1. Zr2NiAl8 (space group P4/mmm): HSE06 hybrid DFT formation energy -0.54 eV/atom
2. 2H-MoTe2: LMBJ computed smallest direct gap 1.017 eV [experiment: smallest direct gap 1.06 eV (spectroscopic ellipsometry)]
3. InAlCl6 (space group C2, monoclinic), -0.5% biaxial strain in the (001) plane: HSE06+D3 lattice constant a 6.194 Å, lattice constant b 10.72 Å, lattice constant c 6.396 Å, density 2.924 g/cm³, mean distance to the nearest neighbour 2.351 Å, shortest distance from Cl to its first shell of neighbours 2.324 Å
4. SnZn4S5 (space group Imm2), on the lattice of SnZn4Se5: HSE06 hybrid DFT (remark: doubtful: the cells may differ in a second way, such as a distortion that only some of them made, so their differences needn't come from the stated change) computed band gap 2.31 eV
5. Ba4Au (space group Pm-3m): DFT (PBEsol) lowest optical phonon at the zone centre (negative if imaginary) 35.82 cm⁻¹
6. Sc2RuPt (space group P4/mmm, tetragonal), +1% biaxial strain in the (100) plane: HSE06 hybrid DFT computed band gap 0.00 eV
7. Fe2Co (space group I4/mmm, tetragonal): HISS density of states within about 0.2 eV of the Fermi level 0.242 states/eV per atom, spin polarisation near the Fermi level -11.65 %, largest spin moment on one atom 3.291 μB
8. IrSnSe4 (space group C2/m, monoclinic), -0.8% biaxial strain in the (100) plane: r²SCAN+D3(BJ) lowest optical phonon at the zone centre (negative if imaginary) 63.97 cm⁻¹